Computed values

According to OFR2, MgCd5Se6 in R3 has a volume of 28 Å³/atom.
At the mTASK level, TiCo2Ge in Fm-3m shows a net moment of 0.5 μB/atom. Experimentally, it has a saturation moment per atom of 0.4975 μB (polycrystal, 2 K, SQUID-VSM saturation magnetization).